| Formula | Symmetry | Case | Functional | Remark | Result | expt. |
|---|---|---|---|---|---|---|
| tetragonal AgInSe₂ | - | (110) facet, 6.4 Å thick | GGA-PBE | - | CBM depth below vacuum 4.22 eV | - |
| Pt₃SeS₅ | - | two-dimensional (2D) nanosheet | r²SCAN | doubtful | ionization potential (IP) 6.63 eV | - |
| hcp Al | P63/mmc | - | GGA-PBE | - | volume 16.6 Å³ per atom | Al (Fm-3m): volume 16.41 Å³/atom (diffraction) |
| indium selenide InSe | Pnnm | (001) facet, 6.2 Å thick | PBEsol+D3(BJ) | - | ionization potential (IP) 5.36 eV | - |
| GaGeTe | - | sheet | GGA-PBE | - | calculated widest DOS gap near the Fermi level EF 0.760 eV; calculated HOMO-LUMO gap 0.760 eV | - |
| ordered Sn₀.₅Ge₀.₅Te | R3m | - | r²SCAN | doubtful: it includes the strain energy of another functional's geometry | formation energy per atom -0.12 eV atom⁻¹ | - |
| Pt-Cu-Al compound PtCuAl₄ | R3̄m | neutral Al vacancy defect (Vac_Al) (4-fold site), cell size N_atoms = 24 | r²SCAN | - | average outward displacement of the defect's nearest neighbors 0.038 Å; largest atomic shift in the host crystal 0.050 Å | - |
| Ba₂CaPbNb₄O₁₂ | Fmmm | neutral Nb vacancy defect (Vac_Nb), 40-atom host supercell, chemical potentials taken from the elemental phases | LDA | doubtful: it includes the strain energy of another functional's geometry | E_form 2.49 eV | - |
| B2 YCu | - | (110) facet, 9.7 Å thick | GGA-PBE | doubtful: it includes the strain energy of another functional's geometry | surface formation energy 1.05 J m-2 | - |
| titanium silicide TiSi | - | film with its surfaces parallel to the (010) planes, approx. thickness 8 Å, Hf instead of the outermost Ti | GGA-PBE | - | DOS within ~0.2 eV of EF 0.609 states/eV per atom | - |
| hcp La | P63/mmc | (10-10) surface, 9.5 Å film | revPBE+D3(BJ) | - | workfunction 2.93 eV | La (α, hexagonal, P63/mmc): work function 3.5 eV |
| alpha-Si₃N₄ | - | neutral interstitial N (Nᵢ), cell size N_atoms = 28 | GGA-PBE | - | net spin magnetization integrated over the cell 1 μ_B; maximum local spin moment 0.187 μ_B | - |
| B₂NP | P3m1 | neutral P antisite on the B site (P_B) (4-fold site), cell size N_atoms = 36 | GGA-PBEsol | doubtful | net spin magnetization integrated over the cell 0.101 μ_B; maximum local spin moment 0.013 μ_B | - |
| Al₄BP₅ | Cm | - | rSCAN | doubtful: it includes the strain energy of another functional's geometry | formation energy per atom -0.58 eV atom⁻¹ | - |
| HfSnS2Se2 | P2/m | sheet, 2 layers | PBE+D3(BJ) | - | mean nearest-neighbour distance 2.605 Å; vertical distance between the top and bottom atoms 9.298 Å; average interlayer spacing 6.019 Å | - |
| copper germanide Cu₃Ge | P6̄m2 | - | LDA | doubtful | DOS within ~0.4 eV of EF 0.272 states/eV per atom | - |
| CrP | P63/mmc | - | GGA-PBEsol | doubtful: it includes the strain energy of another functional's geometry | formation energy per atom -0.60 eV atom⁻¹ | CrP (Pnma): formation enthalpy -106.7 kJ/mol (298 K, relative to red phosphorus) |
| ordered Hf₀.₅Zr₀.₅GeO₄ | Pm | - | WC | - | calculated band gap Eg 3.00 eV | - |
| Hf8C3N5 | P-1 | neutral Hf vacancy (site 2 of 4), 32-atom cell | r²SCAN | - | DOS within ~0.4 eV of EF 0.250 states/eV per atom | - |
| ordered Zr₀.₅Ti₀.₅Si | Pmc2₁ | neutral Ti antisite on the Zr site (Ti_Zr), 32-atom host supercell, chemical potentials taken from the elemental phases | GGA-PBEsol | - | E_form 0.33 eV | - |
| cobalt platinum nickel silicide CoPtNi₂Si₄ | P2₁/m | (100) facet, 7.7 Å thick | GGA-PBEsol | - | surface formation energy 1.90 J m-2 | - |
| SnSi₂Ge₃ | Imm2 | (010) facet, 6.1 Å thick hydrogen-passivated film | r²SCAN | - | slab thickness between the outermost non-H nuclei 4.221 Å; shortest distance between non-H atoms 2.377 Å | - |
| Ag-In-Sn compound AgInSn | Amm2 | - | GGA-PBEsol | - | average vF 11.09 10⁵ m/s | - |
| iron nickel boride FeNiB₂ | Pmn2₁ | (100) facet, 4.6 Å thick | GGA-PBEsol | doubtful | workfunction 5.17 eV | - |